DFT results

| formula | space group | system | method | remark | net magnetic moment [μB per atom] | experimental value |
|---|---|---|---|---|---|---|
| tetragonal Al2Co5Ti3 | P4/mmm | -1.2% biaxial strain in the (001) plane | DFT-PBEsol | doubtful | 0.14 | - |
| tetragonal InNi2Pd | P4/mmm | - | v2-sregTM | - | 0.19 | - |
| ε-tricobalt nitride | - | -1.5% biaxial strain in the (11-20) plane, other dimensions held | DFT-PBEsol | doubtful | 0.57 | - |
| tetragonal FePdSb | P4/nmm | - | HSE12s | - | 1.11 | - |
| rhombohedral NiO3Pt | R-3 | - | DFT-PBEsol | - | 0.00 | - |
| GdMgAsO | P4/nmm | - | hybrid DFT (HSE06) | - | 1.75 | - |
| trigonal C4CrSiTi2 | P3m1 | - | DFT-PBEsol | - | 0.23 | - |
| orthorhombic NiPd3 | Cmmm | - | WC | - | 0.40 | - |
| orthorhombic CoNi | Pmma | at 10 GPa | DFT (LDA) | - | 1.12 | Co0.5Ni0.5 (alloy, Fm-3m) at ambient pressure: saturation moment per atom = 1.14 μB |
| ZnNiO2 | R3m | spins up-up-down-down | rev-vdW-DF2+U | - | 0.00 | - |
| cubic Fe2Hf | Fd-3m | spins tetrahedral | WC | - | 0.00 | Fe2Hf (Fd-3m): net moment = 1.12 μB/atom (at 4.2 K) |
| tetragonal Cu3Ti2 | I4/mmm | -1% biaxial strain in the (001) plane | optB88-vdW | - | 0.18 | - |
| hexagonal AlCoCu10 | P-62m | - | DFT (r2SCAN) | - | 0.17 | - |
| hexagonal Co6PtRh | P-6m2 | - | AM05 | - | 1.41 | - |
| rhombohedral O7PV3 | R3m | spins up-up-down | LDA+U | - | 0.18 | - |
| HfTa2CrC4 | C2/m | - | r2SCAN+rVV10 | - | 0.30 | - |